- tetragonal ZnVHf<sub>2</sub> (P4/mmm, No. 123): DFT-r2SCAN shortest Hf–Zn distance 2.87 angstrom, shortest Hf–V distance 2.88 angstrom
- rhombohedral MgTe (R3m, No. 160): GW (G0W0@r²SCAN) calculated minimum vertical gap between the valence and conduction bands 4.15 eV, quasiparticle renormalization factor Z at the VBM 0.79, quasi-particle pole strength at the conduction band bottom 0.81, calculated band gap including spin-orbit coupling 3.89 eV, calculated SOC-corrected minimum direct gap 3.89 eV; vs lab value: MgTe (F-43m): band gap = 3.6 eV; MgTe (zincblende, F-43m): band gap = 3.4 eV (direct, low temperature)
- tetragonal Au<sub>2</sub>V<sub>2</sub>Nb (I4/mmm, No. 139): DFT-r2SCAN magnetic moment per atom 0.00 μB/atom
- LaNi4Ge2 (R-3m): DFT-r2SCAN unscreened free-carrier plasma energy ħω_p 4.21 eV, smallest principal Drude plasma energy ħω_p 2.85 eV, lowest plasmon frequency 14.52 eV, −Re(ε)/Im(ε) at a wavelength of 633 nm 0.29, solar-weighted absorptance of an optically thick sample 41 %, fraction of daylight transmitted by a 10-nm-thick film 33 %